Simulation summary

r2SCAN gives a free-standing 2D crystal of BiSb3SeTe5 (uniaxial ΔL/L0 = +2% along the in-plane direction orthogonal to a shortest lattice vector) an average electron effective mass of 0.12 mₑ.
vdW-DF3-opt1 gives ordered In0.875Al0.125P in Amm2 (remark: doubtful: it includes the strain energy of another functional's geometry) a heat of formation of -0.25 eV per atom.
PBEsol predicts that Mo3Pt2Cu3 in R32 has an electronic DOS in a window of about ±0.2 eV centered on the Fermi energy of 0.533 states/eV per atom.
MACE-MPA-0 (machine-learned potential) gives Cr13CoIr2 in P4/mmm a B0 of 176 GPa.
SevenNet-0 (machine-learned potential) gives MgTe in F-43m (at 1.5 GPa) a volume of 33.1 Å³ per atom. In the lab, MgTe (P63mc) at ambient pressure shows a volume of 32.42 Å³/atom (diffraction).
r2SCAN predicts that Sc3Pt2Ga in Immm has a unit-cell edge length a of 3.554 Å, a b lattice parameter of 4.323 Å, a length of lattice vector c of 14.68 Å, a volumetric mass density of 8.759 g/cm3, a nearest-neighbor distance averaged over all atoms of 2.721 Å and a smallest first-neighbour distance of gallium of 2.798 Å.
LDA predicts that 3R-AgGaO2 (uniaxial ε_[0001] = +1.6%, ε⊥ = 0) (remark: doubtful) has a harmonic average of the effective mass of holes over crystal directions of 0.622 mₑ.
PBEsol gives GaBNAs in Pmm2 a volume of 13.3 Å³ per atom.
HSE06 gives RbKNaAs in P63mc (fixed RbKNaSb cell) a theoretical band gap Eg of 0.39 eV.
rev-vdW-DF2 predicts that rhombohedral As (biaxial ε∥ = -1.2%, (0001) plane) has a lowest zone-center optical phonon frequency (negative if imaginary) of 181.1 cm⁻¹.
r²SCAN+SOC predicts that Dy2BiO2 in I4/mmm (at 2.5 GPa) has a net magnetization of 1.95 μB/atom.
PBEsol predicts that Sn3SeTe2 in C2/c (-2.4% biaxial strain parallel to (001), zero out-of-plane strain) has an E_strain of 12.20 meV per atom and an average in-plane stress (σxx + σyy)/2 (tensile > 0) of -2.880 GPa.
vdW-DF-cx predicts that LaRu2Ga in Cmcm (on the lattice of LaRu2Si) has an electronic DOS in a window of about ±0.2 eV centered on the Fermi energy of 0.722 states/eV per atom.
r²SCAN+rVV10 predicts that Nb2Sn2S7Se in P3m1 has a B0 of 40 GPa.
LAK predicts that Pb3GeO8 in P2 has a theoretical band gap Eg of 0.00 eV.
LDA gives Ta2CN in P-3m1 a theoretical band gap Eg of 0.00 eV.
PBEsol predicts that ordered Sc3Hf0.5Zr0.5 in Pmm2 has a volume of 22.9 Å³ per atom.
r2SCAN predicts that PbCdTe2 in C2/m has an electronic DOS in a window of about ±0.4 eV centered on the Fermi energy of 0.125 states/eV per atom.
SevenNet-0 (machine-learned potential) gives CaPb2O5 in P-1 (remark: without LO-TO splitting) a highest phonon wavenumber at q = 0 (without LO–TO splitting) of 560 cm⁻¹.
HSE06 predicts that MnHgF2 in C2/m (biaxial ε∥ = +2%, (001) plane) has a net magnetization of 0.00 μB/atom.
r2SCAN predicts that Co2AuCuN in P4/mmm (remark: not the ground state) has a net magnetization of 0.00 μB/atom.
HSE06 gives BaNa2GeSSe3 in Cmm2 a volumetric mass density of 3.986 g/cm3, a nearest-neighbor distance averaged over all atoms of 2.553 Å, a unit-cell edge length a of 10.01 Å, a b lattice parameter of 10.84 Å and a length of lattice vector c of 8.060 Å.
r2SCAN gives BeHgGe2As4 in I-42m a volumetric mass density of 6.072 g/cm3, a nearest-neighbor distance averaged over all atoms of 2.347 Å, a unit-cell edge length a of 5.649 Å, a length of lattice vector c of 11.22 Å and a ⟨dNN⟩ (Hg site, 4-fold coordination) of 2.588 Å.
PBEsol predicts that Ta6Al7 in R-3m has an electronic DOS in a window of about ±0.4 eV centered on the Fermi energy of 0.586 states/eV per atom.